Calculated properties

As measured, La2Zr2O7 (Fd-3m) has a volume of 14.35 Å³/atom (diffraction). We ran optB86b-vdW on lanthanum zirconate pyrochlore and found that its volume is 14.3 A^3/atom.
When L12 IrMn3 in Pm-3m is calculated with optB88-vdW, the volume is 12.4 A^3/atom.
When alpha-tungsten monoboride in I41/amd is calculated with revPBE, the single-crystal elastic constant C33 is 554 GPa, the single-crystal elastic constant C44 is 220 GPa and the single-crystal elastic constant C66 is 245 GPa.
In experiments on FeSb2S4 (Pnma), the formation enthalpy is -256.2 kJ/mol (298.15 K, critical compilation of equilibrium and calorimetric data). We ran revPBE+D3 on berthierite (FeSb2S4) in Pnma (remark: D3 may have made this false) and found that its E_f is -0.39 eV/atom.
We ran r2SCAN+D3 on ErSi2 in P6/mmm and found that its E_f is -0.56 eV/atom.
In experiments on LiNbO3 (R3c), the refractive index is 2.286 (single crystal, n0) and the size of the birefringence is 0.0898 (single crystal, at 650 nm). We ran PBE0 on ferroelectric lithium niobate in R3c (remark: of the electrons alone, at long wavelengths) and found that its refractive index n is 2.12 and its optical birefringence is 0.0681.
We ran PBE0 on cubic RbBH4 in F-43m and found that its volume is 14.2 A^3/atom.
Measurements on LuFeO3 (Pnma) find a = 5.547, b = 7.565, c = 5.213 Å (diffraction, on the paper's own axes). When orthorhombic LuFeO3 in Pnma is calculated with LAK, the lattice parameter a is 5.600 Å, the cell parameter along the b axis is 7.636 Å and the c-axis lattice parameter is 5.241 Å.
Experiment gives Sb2Te3 (R-3m) a static permittivity of 168 (in the basal plane). We ran RPBE on rhombohedral Sb2Te3 in R-3m (remark: it relaxed far from the starting structure) and found that its ε_s is 87.0.
Measurements on Li2MoO4 (R-3) find a volume of 13.49 Å³/atom (150 K, diffraction). When Li2MoO4 in R-3 is calculated with GGA-PBE, the volume is 14.0 A^3/atom.
Experiment gives ZnErCsSe3 (Cmcm) a volume of 29.45 Å³/atom (153 K, diffraction). When ZnErCsSe3 in Cmcm is calculated with MS2, the volume is 29.7 A^3/atom.
When ZnErCsTe3 in Cmcm is calculated with GGA-PBEsol, the E_f is -1.07 eV/atom.
In experiments on Ta2C (P-3m1), the volume is 13.77 Å³/atom (293 K, diffraction). We ran B3LYP on alpha-Ta2C in P-3m1 and found that its volume is 14.1 A^3/atom.
When KTiO(AsO4) (Pna21) is measured, the static permittivity is 18. When potassium titanyl arsenate in Pna21 is calculated with HSE06+D3, the ε_s is 18.3.
As measured, SnTiNi2 (Fm-3m) has a formation enthalpy of -187 kJ/mol (298 K, direct reaction calorimetry). We ran AM05 on L21 SnTiNi2 and found that its E_f is -0.49 eV/atom.
As measured, VBO3 (R-3c) has a = 4.573, c = 14.32 Å (diffraction). We ran GGA-PBEsol on calcite-type vanadium borate and found that its lattice parameter a is 4.596 Å and its c-axis lattice parameter is 14.384 Å.